formula; symmetry; functional; atomic volume [Å³/atom]; expt.
Ag₄Zn₅Sn; No. 71; r2SCAN; 17.2; -
Rb₃PtH₅; No. 127; r2SCAN; 19.8; -
PbGaIBr4; C2/m; r²SCAN+rVV10; 39.1; -
MgAu₄Ga; No. 65; r2SCAN; 17.1; -
CsAcF4; P4/mmm; r2SCAN; 21.1; -
YGaPo2; R-3m; r²SCAN+rVV10; 32.8; -
YCu₁₁Al; No. 12; r2SCAN; 13.1; -
Cu7As; Fm-3m; r2SCAN; 12.1; -
BaYAu₂Ge₂; No. 164; r2SCAN; 24.3; -
LaNiCu; P-6m2; r2SCAN; 19.8; -
AuGa₅Te₈; No. 111; r²SCAN+rVV10; 30.4; -
LiAcAgGe₂; No. 119; r2SCAN; 21.6; -
Na₃MnRh₂S₆; No. 12; r2SCAN; 17.9; -
K2NaCrBr6; P21/c; r²SCAN+U+rVV10; 28.9; -
SrIn₂Si₂O₈; No. 14; r2SCAN; 15.1; -
Ra₂EuB₆O₁₂; No. 148; r2SCAN; 13.7; -
SrCu₆As₂; No. 123; r2SCAN; 16.0; -
WFe₃; No. 225; r2SCAN; 12.5; -
C₁₃H₈Co₂MoO₇; No. 2; r²SCAN+rVV10; 10.8; -
Zr₂PtGa₂; No. 12; r2SCAN; 18.3; -
niobium pentafluoride; No. 62; r²SCAN+rVV10; 15.1; NbF5 (C2/m): volume = 14.72 Å³/atom (diffraction)
CrTi(PO₄)₃; No. 1; r²SCAN+U; 12.8; -
CaYMg; P4/nmm; r2SCAN; 32.7; -
Zn₂I₃Br; No. 25; r²SCAN+rVV10; 33.8; -
YSc₂Sn; No. 63; r2SCAN; 26.3; -
NbRh2Pd2; Cmcm; r2SCAN; 14.8; -
Fr₂UO₂S₂; No. 12; r²SCAN+rVV10; 28.1; -
SrInP; No. 129; r²SCAN+rVV10; 28.6; -
ZrNb₂Mo; No. 71; r2SCAN; 18.4; -
Hf3CuAl3Si2; P-62m; r2SCAN; 16.1; -
Hf3Pd2Zn3; P-62m; r2SCAN; 17.8; -
CaFeSi; P4/nmm; r2SCAN; 19.2; -